| formula | space group | system | observed | functional | remark | result |
|---|---|---|---|---|---|---|
| LiMgIn2 | F-43m | - | - | DFT-PBE | - | average DOS within approximately ±0.2 eV of the Fermi level 0.489 states/eV per atom; mean Fermi speed 9.413 10⁵ m/s |
| MgAg2In | Fm-3m | -4.5% axial strain in the [111] direction | - | DFT (LDA) | doubtful: the k-mesh, or the interpolation on it, may be too coarse | average DOS within approximately ±0.2 eV of the Fermi level 0.221 states/eV per atom; mean Fermi speed 13.19 10⁵ m/s |
| WMoNi5Ir | Amm2 | - | - | SCAN | - | average DOS within approximately ±0.2 eV of the Fermi level 0.714 states/eV per atom |
| ordered Si0.5Ge0.5 | P63/mmc | - | - | DFT-PBEsol | - | average DOS within approximately ±0.2 eV of the Fermi level 0.364 states/eV per atom; mean Fermi speed 11.15 10⁵ m/s; G_VRH 28.09 GPa; isotropic Young's modulus in the Voigt–Reuss–Hill (VRH) scheme 75.57 GPa; energy relative to the Cm phase 264.2 meV/atom |
| NbWS4 | - | sheet, in-plane uniaxial ε = +2%, ⊥ shortest lattice translation, other dimensions kept constant | - | DFT-PBE | - | average DOS within approximately ±0.2 eV of the Fermi level 0.439 states/eV per atom |
| HfZrCN | P3m1 | on the lattice of HfMoCN | - | DFT (LDA) | - | average DOS within approximately ±0.2 eV of the Fermi level 0.435 states/eV per atom; mean Fermi speed 4.137 10⁵ m/s |
| Co3PtSi4 | R3 | +1% uniaxial strain along [0001] | - | LAK | - | average DOS within approximately ±0.2 eV of the Fermi level 0.432 states/eV per atom |
| HfTaTi2Si4 | Pmm2 | under 6 GPa | - | DFT-PBE | - | average DOS within approximately ±0.2 eV of the Fermi level 0.566 states/eV per atom |
| Hg2TeS | P4/mmm | - | - | DFT-PBE | - | average DOS within approximately ±0.2 eV of the Fermi level 0.502 states/eV per atom; mean Fermi speed 6.276 10⁵ m/s |
| TiCoAl2 | R-3m | - | - | SCAN | - | average DOS within approximately ±0.2 eV of the Fermi level 0.671 states/eV per atom; mean Fermi speed 2.791 10⁵ m/s; DOS spin polarization near EF -19.03 %; highest spin magnetic moment among all atomic sites 1.559 Bohr magnetons |
| AgAl5 | C2/m | - | - | LDA (VWN) | - | average DOS within approximately ±0.2 eV of the Fermi level 0.344 states/eV per atom |
| TaSnSe4 | P-3m1 | - | - | PBE+D3(BJ) | - | average DOS within approximately ±0.2 eV of the Fermi level 0.340 states/eV per atom |
| TaNi3GeSi3 | Pm | biaxially strained by +1.5% in the (001) plane | - | DFT-PBE | - | average DOS within approximately ±0.2 eV of the Fermi level 0.437 states/eV per atom; E(ε) − E(0) 4.048 meV/atom; average in-plane stress (σxx + σyy)/2 (tensile > 0) 2.862 GPa |
| LiRuIn2 | Fm-3m | - | - | DFT-PBE | - | average DOS within approximately ±0.2 eV of the Fermi level 0.508 states/eV per atom; mean Fermi speed 6.328 10⁵ m/s; G_VRH 41.41 GPa; isotropic Young's modulus in the Voigt–Reuss–Hill (VRH) scheme 108.6 GPa; elastic stiffness coefficient c11 121.5 GPa; elastic stiffness coefficient c12 83.25 GPa |
| BaAlPb | P-6m2 | - | - | DFT-PBEsol | - | average DOS within approximately ±0.2 eV of the Fermi level 0.544 states/eV per atom; mean Fermi speed 5.353 10⁵ m/s; G_VRH 24.13 GPa; isotropic Young's modulus in the Voigt–Reuss–Hill (VRH) scheme 58.93 GPa; elastic stiffness coefficient c11 74.83 GPa; elastic stiffness coefficient c12 28.33 GPa |
| ordered Hf0.5Zr0.5C | R-3m | under 2.5 GPa | - | DFT-PBE | - | average DOS within approximately ±0.2 eV of the Fermi level 0.147 states/eV per atom |
| MoCSi | I4mm | - | - | LAK | - | average DOS within approximately ±0.2 eV of the Fermi level 0.363 states/eV per atom; mean Fermi speed 4.992 10⁵ m/s |
| TiNbN2 | R-3m | - | - | PW91 | - | average DOS within approximately ±0.2 eV of the Fermi level 0.433 states/eV per atom; mean Fermi speed 7.054 10⁵ m/s |
| TaNbCN | Pm | +3% axial strain in the [100] direction | - | DFT-PBEsol | - | average DOS within approximately ±0.2 eV of the Fermi level 0.575 states/eV per atom; E(ε) − E(0) 3.529 meV/atom; tension-positive uniaxial stress 2.927 GPa |
| PbCdTe2 | R-3m | +1% (0001) biaxial strain, out-of-plane dimension fixed | - | DFT-PBE | doubtful | average DOS within approximately ±0.2 eV of the Fermi level 0.088 states/eV per atom |
| SnSi3C2Ge2 | Cmm2 | - | - | DFT-PBE | - | average DOS within approximately ±0.2 eV of the Fermi level 0.224 states/eV per atom |
| BP | P-6m2 | - | - | GFN1-xTB (tight binding) | - | average DOS within approximately ±0.2 eV of the Fermi level 0.417 states/eV per atom; mean Fermi speed 10.28 10⁵ m/s; E − EZB 1160 meV/atom |
| MgMnO2 | P4/mmm | on the lattice of MgFeO2 | - | DFT-PBEsol | - | average DOS within approximately ±0.2 eV of the Fermi level 0.262 states/eV per atom; mean Fermi speed 3.625 10⁵ m/s; DOS spin polarization near EF -32.37 %; highest spin magnetic moment among all atomic sites 2.775 Bohr magnetons |
| ordered NiGe0.5Si0.5 | Pmm2 | +2% axial strain in the [100] direction | - | PBE+D2 | - | average DOS within approximately ±0.2 eV of the Fermi level 0.321 states/eV per atom; mean Fermi speed 5.728 10⁵ m/s |
| SiGa | I-4m2 | - | - | DFT-PBE | - | average DOS within approximately ±0.2 eV of the Fermi level 0.460 states/eV per atom; mean Fermi speed 11.09 10⁵ m/s |
| Pd2Ir2GeSi | P-6m2 | - | - | DFT-PBEsol | - | average DOS within approximately ±0.2 eV of the Fermi level 0.504 states/eV per atom |
| gamma-Cu3Sn | - | under 3 GPa | - | WC | doubtful | average DOS within approximately ±0.2 eV of the Fermi level 0.211 states/eV per atom |
| ErPtBi | F-43m | - | - | DFT-PBE | - | average DOS within approximately ±0.2 eV of the Fermi level 1.875 states/eV per atom; mean Fermi speed 1.132 10⁵ m/s; DOS spin polarization near EF -80.94 %; highest spin magnetic moment among all atomic sites 2.607 Bohr magnetons |
| B1 YAs | - | - | - | rSCAN | - | average DOS within approximately ±0.2 eV of the Fermi level 0.081 states/eV per atom |
| PdCo3 | P-6m2 | - | - | rSCAN | - | average DOS within approximately ±0.2 eV of the Fermi level 0.824 states/eV per atom; mean Fermi speed 3.549 10⁵ m/s; DOS spin polarization near EF -66.37 %; highest spin magnetic moment among all atomic sites 1.971 Bohr magnetons |
| PdFe | Pm-3m | - | PdFe (P4/mmm): ordered moment = 3.01 μB (powder, for Fe, neutron diffraction at room temperature) | DFT (LDA) | not the ground state | average DOS within approximately ±0.2 eV of the Fermi level 1.568 states/eV per atom; mean Fermi speed 2.658 10⁵ m/s; DOS spin polarization near EF -85.29 %; highest spin magnetic moment among all atomic sites 2.923 Bohr magnetons |
| TaWRu2Co2 | Imm2 | - | - | DFT-PBEsol | - | average DOS within approximately ±0.2 eV of the Fermi level 1.439 states/eV per atom; DOS spin polarization near EF -1.61 % |